## HgZnS2 (space group P63mc)
Stillinger-Weber (force field) results
volume: 22.3 Å3/atom

## hexagonal diiron phosphide, spin-polarized, FM
DFT (PBEsol) results
volume: 10.7 Å3/atom
experiment: Fe2P (P-62m): volume 11.46 Å³/atom (295 K, diffraction)

## TiW2NbO8 (space group Pmmm)
PET-OMat-S (machine-learned potential) results
remark: doubtful: it relaxed to a cell whose proportions differ from the given one's by over 8%
volume: 12.0 Å3/atom

## TiSn3S5Se3 (space group P3m1), -1.2% [1-100] uniaxial strain
PBE+D3(BJ) results
volume: 22.5 Å3/atom